First-principles data

NiPt3P8 (nickel platinum phosphide) (R-3)
functional: r2SCAN meta-GGA
heat of formation: -0.69 eV atom⁻¹

WGe2 (I4/mmm), (001) surface
functional: r2SCAN meta-GGA
surface energy σ: 1.67 J/m²

Be6PdPtTe8 (Pmm2), temperature: 300
functional: r2SCAN+rVV10
lattice thermal conductivity along the c axis at room temperature (BTE, r2SCAN): 6.06 W/mK

intermetallic CsZn2Bi2 (I4/mmm), (101) surface plane
functional: r2SCAN meta-GGA
surface energy σ: 0.34 J/m²

intermetallic Ag3Sn (Pm-3m)
functional: r2SCAN+rVV10
ρ: 9.93 g/cm^3
formation energy ΔEcp relative to the most competing phases: 25 meV/atom
E_coh: 3.22 eV atom⁻¹
total density of states (TDOS) at EF: 0.29 per eV per atom
lab value: Ag3Sn (Cu3Ti type (oP8), Pmmn): density = 9.93 g/cm³

4H-BaRuO3
functional: r2SCAN meta-GGA
max. atomic moment: 0.94 μB
saturation magnetic polarisation Js: 0.00 T
Fermi-level spin polarization magnitude: 0.00 %
energy advantage of parallel spin alignment over the best alternative arrangement: -9 meV per magnetic atom
lab value: BaRuO3 (3C cubic perovskite, Pm-3m): saturation moment per atom = 0.16 μB

ScV2MoC3H (C2/m), (100) surface plane
functional: r2SCAN meta-GGA
E_vac − EF: 3.58 eV

beta-ZnMoO4
functional: HSE06 hybrid DFT
computed smallest direct gap: 3.57 eV
bandgap calculated with spin–orbit coupling (SOC): 3.56 eV
lab value: optical gap = 3.17 eV (at an unstated temperature, by optical absorption, on a powder of microcrystals)

NiAs2S4 (P2_1/c), (100) surface plane, spin polarization neglected
functional: r2SCAN+rVV10
surface energy σ: 0.19 J/m²

Cd4BeTe5 (I-4)
functional: HSE06 hybrid DFT
computed smallest direct gap: 1.98 eV

Mg2Si5O12 (I222)
functional: r2SCAN meta-GGA
ε(0): 4.3

BaLa4O6 (barium lanthanum oxide) (C2/m)
functional: r2SCAN, for the best-conducting or the mean polarisation
lowest plasmon excitation energy (polarization-averaged or polarized along the best-conducting direction): 1.94 eV